First-principles data

Calculations on Ni7Zr4Ge6 (Im-3m, no. 229) with PBE yield a mean atomic volume of 14.8 Å³ per atom. With PBE+D4, we obtain for Al2B2N2AsP (Pmm2) (remark: doubtful: it includes the strain energy of another functional's geometry) a mixing energy relative to AlBNAs and AlBNP in the P-6m2 structure of -4.715 meV atom⁻¹. With optB88-vdW, we obtain for the point defect Bi_Se (site 1 of 2) in 4Hb-tantalum(IV) selenide (P63/mmc, no. 194) (1 out of 24) a substitution energy E_sub of 2.02 eV. With SCAN, we obtain for GaAl2As3(11-20) surface (P3m1, no. 156) (4.0 Å thick layer) an IP of 5.72 eV. Experiment gives AlAs (phase not stated) a band gap of 2.23 eV (4 K, indirect). Calculations on wurtzite aluminium arsenide (P63mc, no. 186) with PBE0@PBE yield a calculated bandgap of 3.05 eV. Calculations on ordered In0.5Ga0.5P0.5Sb0.25As0.25 (Pm, no. 6) with r2SCAN yield a crystal density of 5.088 g/cm³, an average nearest-neighbor distance of 2.462 angstrom, a unit-cell edge length a of 6.816 angstrom, a b-axis length of 4.165 angstrom, a unit cell dimension c of 7.216 angstrom and a ∠(a, c) of the conventional cell of 90.18 °. With PBE, we obtain for In2CuS4 (Fd-3m, no. 227) (remark: doubtful) an electronic density of states near the Fermi level (within about 0.4 eV) of 0.533 states/eV per atom. Calculations on the point defect Te_S^0 in ordered CdS0.25Se0.25Te0.5 (Pm, no. 6) (pure-element reservoirs, 32-atom supercell) with PET-MAD-S 1.6 (machine-learned potential) yield an E_form of 0.33 eV. Calculations on a sheet of ordered Ta0.75Nb0.25Se2 with PBEsol yield an average nearest-neighbor distance of 2.583 angstrom, an out-of-plane distance between the outermost atoms of 3.364 angstrom, a unit-cell edge length a of 6.848 angstrom, an average distance between Ta and its 6 nearest neighbours of 2.586 angstrom and an average distance between Nb and its 6 nearest neighbours of 2.593 angstrom. With PBEsol, we obtain for P substituting for Ge (3-fold site) in SnSi5C4Ge2 (P3m1) (12.5% P) an electronic density of states near the Fermi level (within about 0.4 eV) of 0.187 states/eV per atom. With PET-OMAD-S (machine-learned potential), we obtain for the point defect Zr_Al^0 (site 1 of 3) in D023 zirconium trialuminide (in the aluminum-rich limit, using a cell of 40 atoms) an E_form of 3.56 eV. Calculations on a sheet of Nb3Se2S4 (P1, no. 1) (thickness 1 layer) with PBE yield an electronic density of states near the Fermi level (within about 0.2 eV) of 0.853 states/eV per atom. With LDA, we obtain for NiPtSi2(110) surface (P4mm, no. 99) (4.6 Å thick layer) a specific surface energy of 1.04 J/m2. Calculations on the (110) surface of GdO (F-43m) (7.6 Å film) with r2SCAN (remark: not the ground state; doubtful: it includes the strain energy of another functional's geometry) yield a specific surface energy of 0.75 J/m2. With MACE-MPA-0+D3(BJ) (machine-learned potential), we obtain for HgK2O2 (I4/mmm, no. 139) a heat of formation of -1.25 eV atom⁻¹. Calculations on GaCu2BS4(100) surface (I-4, no. 82) (12.7 Å thick layer) with PBEsol yield an IP of 5.50 eV. Calculations on Ga4Ta2ScYAs4 (C222, no. 21) with PBE (remark: doubtful: it includes the strain energy of another functional's geometry) yield a mixing energy relative to ScTaGa2As2 and YTaGa2As2 in the F222 structure of 1.280 meV atom⁻¹. With LDA, we obtain for Ge2Si (Pmn21) a calculated bandgap of 0.35 eV. With PBE+D3(BJ), we obtain for the (11-20) surface of Ga2CS (R3m) (3.5 Å film) a calculated bandgap of 1.52 eV. With PBE, we obtain for ordered Hf0.8Zr0.2N(010) surface (Immm, no. 71) (6.8 Å thick layer) an electronic density of states near the Fermi level (within about 0.2 eV) of 0.385 states/eV per atom. As measured, the (110) surface of GaP (F-43m) has an ionisation energy of 5.98 eV (single crystal, (110) face, 1x1 surface). Calculations on gallium(III) phosphide(110) surface (13.5 Å thick layer) with vdW-DF-C09 yield an IP of 5.18 eV. With PBEsol, we obtain for the point defect Cd_Al (next to 8 Al and 4 Ga) in ordered Ga0.5Al0.5 (Pm, no. 6) (1 out of 16) a unit-cell edge length a of 4.906 angstrom, a b-axis length of 3.030 angstrom, a unit cell dimension c of 9.470 angstrom, an average distance from the dopant site to its 12 nearest neighbors of 2.940 angstrom and a change in average atomic volume of 1.314 %. With PBE+D3(BJ), we obtain for ScVAs2Cl2 (Pm) a calculated smallest valence-to-conduction band gap at the same k-point of 0.410 eV. With PBE+D3, we obtain for a sheet of 1T-tin(IV) selenide (2-layer) an IP of 5.94 eV. Calculations on WTaS3Se (P3m1, no. 156) with PBE+D3(BJ) (remark: doubtful) yield an electronic density of states near the Fermi level (within about 0.4 eV) of 0.353 states/eV per atom. With r2SCAN, we obtain for indium gallium zinc oxide(11-20) surface (R3m, no. 160) (6.6 Å thick layer) a specific surface energy of 1.21 J/m2. Calculations on TaTiO4(110) surface (I41md, no. 109) (9.5 Å thick layer) with HSEsol yield a net magnetization of 0.17 μ_B/atom. With LDA, we obtain for Cr2PbSnO8 (Immm, no. 71) (remark: doubtful: it includes the strain energy of another functional's geometry) a mixing energy relative to PbCrO4 and SnCrO4 in the Cmmm structure of 6.308 meV atom⁻¹. With PBE, we obtain for ordered Ba0.5Sr0.5Si2(110) surface (C2221, no. 20) (13.3 Å thick layer) a specific surface energy of 0.79 J/m2. In experiments on Si2N2O (Cmc21), the volume is 11.76 Å³/atom (diffraction). With PBE, we obtain for Si2N2O (Cmc21) a mean atomic volume of 12.2 Å³ per atom. With PBEsol, we obtain for Pb6S5Se(10-10) surface (P-3m1, no. 164) (3.6 Å thick layer) an average nearest-neighbor distance of 2.632 angstrom, a slab thickness between the outermost nuclei of 3.078 angstrom and a minimum distance between any two atoms of 2.525 angstrom. With optB88-vdW, we obtain for the point defect Pb_Ag (11-fold site) in SnCuAg2 (P21/m, no. 11) (6.25% Pb-doped, at a (001) biaxial strain of -1.2% (ordered structure's axes)) an electronic density of states near the Fermi level (within about 0.4 eV) of 0.284 states/eV per atom.